Within DFT-r2SCAN, ZrTiC [P-62m] is found to have a DOS near E_F (about ±0.2 eV) of 0.570 states/eV per atom.
Within DFT-PBEsol, Fe6Al3VSi2 [Cmmm] (-0.8% uniaxial strain along [001]) (remark: without LO-TO splitting) is found to have a highest optical phonon frequency at Γ of 411 cm-1.
Within r2SCAN+D3(BJ)-ATM, In4PAsSb2 [P3m1] is found to have a mean atomic volume of 31 Å3/atom.
Within PET-MAD-S 1.6 (machine-learned potential), MgLaPtAu [R3m] (remark: without LO-TO splitting) is found to have a highest optical phonon frequency at Γ of 276 cm-1.
Within DFT-r2SCAN, Ti2ZnN MAX phase (+2% biaxial strain in the (0001) plane, other dimensions held) (remark: without LO-TO splitting) is found to have a highest optical phonon frequency at Γ of 579 cm-1.
Within DFT-HSE06, ZrAuZn4 [P6/mmm] (remark: doubtful: it includes the strain energy of another functional's geometry) is found to have an E_form of -0.3 eV/atom.
Within DFT-HSE06, W3CuAl2 [P2/m] is found to have a calculated E_gap of 0.0 eV.
GaAl2N3 [Immm] (-2.4% uniaxial strain along [010], other dimensions held) was studied in rMGGAC (remark: doubtful: the run may have ended in a false, metastable or unconverged electronic or spin state), where its calculated direct band gap equals 4.200 eV. In the lab, GaAl2N3 (alloy, P63mc) shows a band gap of 4.87 eV (film, optical transmittance and reflectance).
Within DFT-r2SCAN, beryllium hydride (BeH2) [I-42d] (-2.4% uniaxial strain along [100]) is found to have a ΔE vs. the undeformed cell of 1.048 meV/atom and a uniaxial stress σ (positive in tension) of -1.432 GPa.
Within DFT-r2SCAN, CaMg2BiAs [P3m1] is found to have an elastic stiffness constant C13 of 23.26 GPa, an elastic stiffness constant C33 of 80.33 GPa, an elastic stiffness constant C44 of 34.50 GPa, a Poisson's ratio (Hill) of 0.221, a longitudinal wave speed c_L in a polycrystal of 4.348 km s⁻¹ and a v_t (polycrystal) of 2.602 km s⁻¹.
PbSi3Ge4 [R3m] was studied in optB88-vdW (remark: doubtful: it includes the strain energy of another functional's geometry), where its E_form equals 0.2 eV/atom.
Within r2SCANh, Rb2Ra2S3 [C2/m] is found to have a calculated E_gap of 2.5 eV.
Within GW (G0W0 from r2SCAN), Mg2GeZnO4 [Pmm2] (on the lattice of Mg2SnZnO4) is found to have a calculated direct band gap of 3.448 eV.
Cs2KSc3Te6 [C2/m] was studied in DFT-PBEsol (remark: without LO-TO splitting), where its highest optical phonon frequency at Γ equals 234 cm-1.
In4AlGaAs4Sb2 [P1] was studied in DFT-PBEsol (remark: doubtful: it relaxed to a cell whose proportions differ from the given one's by over 8%), where its bulk modulus B_0 equals 54 GPa.
Sc2MnNiAu8 [I4/mmm] was studied in DFT (LDA) (remark: doubtful: it includes the strain energy of another functional's geometry), where its E_form equals -0.3 eV/atom.
Within DFT-HSE06, lithium hexafluorogermanate (Li2GeF6) [P-31m] is found to have a mean atomic volume of 10 Å3/atom. Measurements on Li2GeF6 (P321) find a volume of 10.48 Å³/atom (diffraction).
ordered Ge0.25Sn0.75Te0.75Se0.25 [Amm2] was studied in DFT-PBEsol, where its bulk modulus B_0 equals 42 GPa.
V6WO12 [R-3] (on the lattice of In6WO12) was studied in HSEsol, where its magnetic moment per atom equals 0.6 μ_B/atom.
Within HISS, SnSi5C6 [Pmm2] is found to have a calculated direct band gap of 2.243 eV, a hole effective mass (harmonic mean over directions) of 0.549 m_e, a shear modulus (VRH average) of 188.6 GPa, a Young's modulus E in the Hill approximation of 443.3 GPa, a Poisson's ratio (Hill) of 0.175 and a Vickers hardness (empirical model) of 28.48 GPa.
Within MACE-MPA-0 (machine-learned potential), Pb3Zn2Se2Te3 [Cm] is found to have a mean atomic volume of 34 Å3/atom.
strontium zinc oxide (SrZnO2) [R-3m] (+2% biaxial strain in the (10-10) plane, other dimensions held) was studied in DD-RSH-CAM+SOC, where its calculated direct band gap equals 6.038 eV. In experiments on SrZnO2 (Pnma), the band gap is 3.95 eV (nanostructure, optical absorption edge).
Within DFT-PBEsol, ordered HfTa0.5Nb0.5Ge [Immm] is found to have a mean atomic volume of 18 Å3/atom.
Within WC, Y2IrAgC [P4/mmm] is found to have a DOS near E_F (about ±0.4 eV) of 0.373 states/eV per atom.